Computed values

HfP₂Sr (R-3m) (P = 1.5 GPa) was studied in revPBE, where its volume equals 23 Å^3/atom. Within PW91, InAgO (Cmme) is found to have a volume of 19 Å^3/atom. Within CHGNet 0.3.0+D3(BJ) (machine-learned potential), AlNbO4 (P-4m2) (at 20 GPa) is found to have a volume of 9 Å^3/atom. Within revPBE, ScAlO3 (R32) is found to have a volume of 10 Å^3/atom. Experiment gives ScAlO3 (Pnma) a volume of 9.30 Å³/atom (293 K, diffraction). Within PET-OMat-S (machine-learned potential), NbMoRuAu (F-43m) (at 2 GPa) is found to have a volume of 16 Å^3/atom. ordered ZrGe₀.₅Si₀.₅O₄ (I-4) ([100] axis strained uniaxially by -1%) was studied in rigid-ion Morse (force field), where its volume equals 10 Å^3/atom. MgO₂Sn (Pm) was studied in rev-vdW-DF2, where its volume equals 16 Å^3/atom. Within GFN1-xTB (tight binding), Co₂NiRuSi₈ (C2/m) (P = 3 GPa) is found to have a volume of 14 Å^3/atom. Within MACE-MPA-0 (machine-learned potential), Co₃Fe₂Ni₃ (P-4m2) (-1.6% (001) biaxial strain) is found to have a volume of 11 Å^3/atom. hexagonal diamond Si (+3% (0001) biaxial strain) was studied in SCC-DFTB (tight binding), where its volume equals 21 Å^3/atom. As measured, unstrained Si (Fd-3m) has a volume of 20.02 Å³/atom (298 K, diffraction). O₅Ta₂ (Pmm2) was studied in PET-OMAD-S+D3(BJ) (machine-learned potential), where its volume equals 12 Å^3/atom. Experimentally, O5Ta2 (Pmmm) has a volume of 12.73 Å³/atom (diffraction). rutile TiO2 (P42/mnm) (-1.2% biaxial strain in the (110) plane) was studied in PBE, where its volume equals 10 Å^3/atom. Experimentally, unstrained TiO2 (P42/mnm) has a volume of 10.38 Å³/atom (diffraction).